| compound | symmetry | system | functional | result | expt. |
|---|---|---|---|---|---|
| NiV2S4 | #12 | with the lattice vectors of NiAl2S4 | PBEsol+DMFT | largest persistent d-electron local moment in the paramagnet 0.750 Bohr magnetons; highest instantaneous on-site magnetic moment of the d electrons 1.909 Bohr magnetons; quasiparticle mass enhancement 1.864 | - |
| TiAg | #123 | - | HSE12s | computed band-gap energy 0.00 eV | - |
| Ba2PdTe | #166 | - | hybrid DFT (HSE06) | computed band-gap energy 1.13 eV | - |
| Ti3CoPd2Ge3 | #38 | under biaxial strain of +0.5% in the (001) plane | DFT (LDA) | DOS near EF (about ±0.2 eV) 0.835 states/eV per atom | - |
| Li4ZrS4 | #121 | - | DFT-PBEsol | length of lattice vector a 5.983 Å; unit-cell parameter c 10.78 Å; mass density 2.128 g/cm^3; avg. NN distance rNN 2.425 Å | - |
| Al3AuO6 | #2 | - | MACE-MPA-0 (machine-learned potential) | lowest zone-center optical phonon frequency (negative if imaginary) 101.5 cm^-1 | - |
| Ti5WMn4 | #123 | - | DFT (LDA) | DOS near EF (about ±0.2 eV) 1.159 states/eV per atom | - |
| CoPd | #166 | under 9 GPa pressure | MN15-L | total magnetic moment per atom 1.12 μB/atom | CoPd (alloy, Fm-3m) at ambient pressure: saturation moment per atom 1.165 μB (magnetic induction) |